First-principles data

rhombohedral CdCl2 (R-3m, No. 166), (0001) in-plane biaxial strain of +2% by RPBE+D3 (remark: without LO-TO splitting) → maximum zone-center phonon frequency (no LO-TO splitting) 208 cm-1
EuGa4 (I4/mmm), +3% biaxial strain in the (001) plane by LDA (VWN) → magnetic moment 1.37 μB per atom; vs measured: unstrained EuGa4 (I4/mmm): saturation moment per atom 1.38 μB (single crystal, in a saturating field, saturation magnetization)
B3 AlSb by vdW-DF2 → bulk modulus B 40 GPa; vs measured: bulk modulus 59.2 GPa (298 K, adiabatic)
orthorhombic ordered Hf0.5Zr0.5Si (Pmc2_1, No. 26), (010) in-plane biaxial strain of -0.8% by PBE → mean atomic volume 17.3 A^3/atom
trigonal YGa5N6 (P-3m1, No. 164), cell parameters taken from YSc5N6 by HSE06 → computed minimum direct band gap 1.282 eV
rhombohedral Zn2HfSiO6 (R3, No. 146) by revPBE (remark: doubtful: it includes the strain energy of another functional's geometry) → formation enthalpy -2.16 eV per atom
Hf3Sn2Se6Te4 (P3m1) by vdW-DF → computed energy band gap 0.00 eV
ScN (Fm-3m), +1% uniaxial strain along [111] by PBEsol → N(E) within ~0.2 eV of E_F 0.030 states/eV per atom, elastic strain energy 1.302 meV/atom, uniaxial stress (+ tensile, − compressive) 4.025 GPa
fluorite-type CoSi2 (Fm-3m), -1% biaxial strain in the (001) plane by r2SCAN → N(E) within ~0.2 eV of E_F 0.318 states/eV per atom, average Fermi velocity 7.967 10⁵ m/s
vacancy-ordered double perovskite Cs2SnCl6 (Fm-3m), -2% biaxial strain in the (001) plane by PBEsol → mean atomic volume 30.1 A^3/atom; vs measured: unstrained Cs2SnCl6 (Fm-3m): volume 30.97 Å³/atom (diffraction)
orthorhombic Ta2Mo2Ge3Si5 (Amm2, No. 38) by MACE-MPA-0 (machine-learned potential) → lowest optical-branch frequency at the BZ center (negative for an imaginary mode) 92.43 cm-1
monoclinic CPb3 (Pm, No. 6), under uniaxial strain of -3.6% in the [100] direction, other dimensions fixed by PBEsol → N(E) within ~0.4 eV of E_F 0.373 states/eV per atom, elastic strain energy 4.026 meV/atom, uniaxial stress (+ tensile, − compressive) -1.254 GPa
orthorhombic Cu3Co (Pmm2, No. 25) by PBEsol → mean atomic volume 11.1 A^3/atom
tetragonal Mg2CdHg2Se5 (I-4m2, No. 119) by LDA → θ_D^el 179.9 K
trigonal CrFeAs2 (P-3m1, No. 164), (0001) in-plane biaxial strain of +1.5% by PBE → lattice parameter a 3.697 Å, c-axis lattice parameter 5.173 Å, crystal density 6.988 g/cm^3, mean distance to the closest neighbouring atom 2.466 Å, shortest As–X distance (X in the first shell) 2.435 Å, longest As–X distance (X = first-shell neighbor) 2.561 Å
monoclinic Hf2ZrS6 (C2/m, No. 12), (001) in-plane biaxial strain of +1% by PBEsol (remark: doubtful) → average electron effective mass 0.61 m0
TaMoS4 (Pm) by PBE+D3(BJ) → computed energy band gap 0.00 eV
monoclinic TaNbAsP (Cm, No. 8) by PW91 (remark: doubtful: it includes the strain energy of another functional's geometry) → formation enthalpy -0.79 eV per atom
monoclinic PtNi3Ge4 (Pm, No. 6), (100) in-plane biaxial strain of +0.75% by PBEsol → N(E) within ~0.2 eV of E_F 0.332 states/eV per atom, average in-plane stress (σ_xx + σ_yy)/2 (tensile > 0) 1.574 GPa
GaAl (R-3m), -3% biaxial strain in the (0001) plane by PBEsol (remark: doubtful: the k-mesh, or the interpolation on it, may be too coarse) → lowest optical-branch frequency at the BZ center (negative for an imaginary mode) 68.13 cm-1
RuCoPtSi6 (Imm2), +1.5% biaxial strain in the (100) plane, other dimensions held by PBE → N(E) within ~0.2 eV of E_F 0.261 states/eV per atom, elastic strain energy 7.334 meV/atom, average in-plane stress (σ_xx + σ_yy)/2 (tensile > 0) 5.218 GPa
ReRh (P4/mmm) by PET-OMAD-S (machine-learned potential) → bulk modulus B 324 GPa
rhombohedral MgGeN2 (R3m, No. 160), (0001) in-plane biaxial strain of -0.8% by r2SCAN (remark: without LO-TO splitting) → maximum zone-center phonon frequency (no LO-TO splitting) 845 cm-1
B1 VC, external pressure of 15 GPa by optB88-vdW → N(E) within ~0.2 eV of E_F 0.549 states/eV per atom, average Fermi velocity 4.735 10⁵ m/s